Calculated properties

Crystal  Symmetry  System  Functional  Remark  Result  experiment
Lu6TeS12  R-3  -  MS1  -  density of electronic states g(E) within roughly 0.4 eV on either side of the Fermi level 0.338 states/eV per atom  -
Ti2Ni  I4/mmm  -  MS-B86bl  -  average volume per atom 14.6 Å³/atom  Ti2Ni (Fd-3m): volume 14.94 Å³/atom (diffraction)
GeO4Sn  Pmmm  +1.5% uniaxial strain along [100]  rigid-ion Morse (force field)  -  average volume per atom 10.8 Å³/atom  -
AlGeMn2  I4mm  on the lattice of Mn2GaGe  AM05  doubtful: the result may owe much to the strain of another method's geometry  density of electronic states g(E) within roughly 0.2 eV on either side of the Fermi level 0.836 states/eV per atom; mean magnitude of the group velocity on the Fermi surface 1.592 10⁵ m/s  -